{"compound": "PtPdSi2", "space_group": "P21/m", "method": "PBE", "volume [Å³ per atom]": 15}
{"compound": "TiW3Co8", "space_group": "P-4m2", "method": "MACE-MPA-0 (machine-learned potential)", "volume [Å³ per atom]": 12}
{"compound": "Sn5S3Se7", "space_group": "Cm", "method": "PBE+D3(BJ)", "volume [Å³ per atom]": 25}
{"compound": "Ti2Ni2AlP", "space_group": "#160", "method": "r2SCAN", "volume [Å³ per atom]": 14}
{"compound": "InGa3N2As2", "space_group": "#38", "method": "PBE+D3(BJ)", "volume [Å³ per atom]": 18}
{"compound": "NdRuO3", "space_group": "#221", "method": "SevenNet-0 (machine-learned potential)", "volume [Å³ per atom]": 12}
{"compound": "HgZnSTe", "space_group": "#156", "system": "at 1.5 GPa", "method": "PBEsol", "volume [Å³ per atom]": 26}
{"compound": "Ag5In3Sb4", "space_group": "#25", "system": "-1.6% biaxial strain in the (001) plane", "method": "PBEsol", "volume [Å³ per atom]": 23}
{"compound": "Mn2STe", "space_group": "#11", "method": "SevenNet-0 (machine-learned potential)", "volume [Å³ per atom]": 21}
{"compound": "Fe4CdB4Pb", "space_group": "Cmmm", "method": "PET-OMat-S (machine-learned potential)", "volume [Å³ per atom]": 11}
{"compound": "MnCoB2", "space_group": "I-4m2", "method": "PBE", "volume [Å³ per atom]": 8}
{"compound": "Sn2GeSiO8", "space_group": "#65", "system": "-1.5% biaxial strain in the (010) plane", "method": "PBEsol", "volume [Å³ per atom]": 10}
{"compound": "Co2Ni2Mn", "space_group": "#166", "method": "PBEsol", "volume [Å³ per atom]": 10}
{"compound": "Al2O3", "space_group": "#148", "experimental value": "Al2O3 (R-3c): volume = 8.50 Å³/atom (diffraction)", "method": "PET-OMat-S (machine-learned potential)", "volume [Å³ per atom]": 9}
{"compound": "LiBO2", "space_group": "P21/c", "system": "at 2 GPa", "experimental value": "LiBO2 (P21/c) at ambient pressure: volume = 9.26 Å³/atom (diffraction)", "method": "PW91", "volume [Å³ per atom]": 9}
{"compound": "Mg3Y2As4", "space_group": "#215", "system": "+0.75% biaxial strain in the (001) plane", "method": "PBE", "volume [Å³ per atom]": 30}
{"compound": "Mo7W", "space_group": "#229", "system": "-2% uniaxial strain along [001]", "method": "MACE-MPA-0 (machine-learned potential)", "volume [Å³ per atom]": 16}
{"compound": "Cu2MnTiS4", "space_group": "#121", "method": "PBEsol", "remark": "not the ground state", "volume [Å³ per atom]": 19}
{"compound": "SnSiSe4", "space_group": "#5", "system": "-0.5% biaxial strain in the (001) plane", "method": "PBEsol", "volume [Å³ per atom]": 30}
{"compound": "SrCaMn2Bi4", "space_group": "#99", "system": "+1.2% uniaxial strain along [100]", "method": "PET-OMat-S (machine-learned potential)", "remark": "not the ground state", "volume [Å³ per atom]": 29}
{"compound": "Sn2ScTaO6", "space_group": "#123", "method": "PBEsol", "volume [Å³ per atom]": 13}
{"compound": "WS2", "space_group": "#194", "system": "at 3 GPa", "experimental value": "WS2 (P63/mmc) at ambient pressure: volume = 17.68 Å³/atom (diffraction)", "method": "MACE-MPA-0+D3(BJ) (machine-learned potential)", "volume [Å³ per atom]": 17}
{"compound": "Pb2CO2", "space_group": "#119", "method": "MACE-MPA-0+D3(BJ) (machine-learned potential)", "volume [Å³ per atom]": 17}
{"compound": "Pb2NbSnO6", "space_group": "#99", "method": "PBEsol", "volume [Å³ per atom]": 14}
{"compound": "LiAgCl3", "space_group": "#161", "method": "PET-MAD-S 1.6 (machine-learned potential)", "volume [Å³ per atom]": 21}
{"compound": "HfWCN", "space_group": "#123", "method": "PBE", "volume [Å³ per atom]": 11}
{"compound": "K2NiF4-type Sr2TiO4", "experimental value": "volume = 13.58 Å³/atom (diffraction)", "method": "CHGNet 0.3.0 (machine-learned potential)", "volume [Å³ per atom]": 14}
{"compound": "Pt5Ni3", "space_group": "#35", "system": "+1% biaxial strain in the (100) plane", "method": "PBE", "volume [Å³ per atom]": 14}
{"compound": "Ge", "experimental value": "volume = 22.64 Å³/atom (298 K, diffraction)", "method": "r2SCAN", "volume [Å³ per atom]": 23}
{"compound": "Nb4AsP3", "space_group": "#9", "system": "Cc order with 38% unlike pairs", "method": "LDA", "volume [Å³ per atom]": 16}
{"compound": "CuCo7", "space_group": "#123", "system": "-1.5% biaxial strain in the (001) plane", "method": "MEAM (force field)", "volume [Å³ per atom]": 11}
{"compound": "GeSc2Se2Te2", "space_group": "I-4m2", "system": "-1.2% biaxial strain in the (001) plane", "method": "WC", "volume [Å³ per atom]": 25}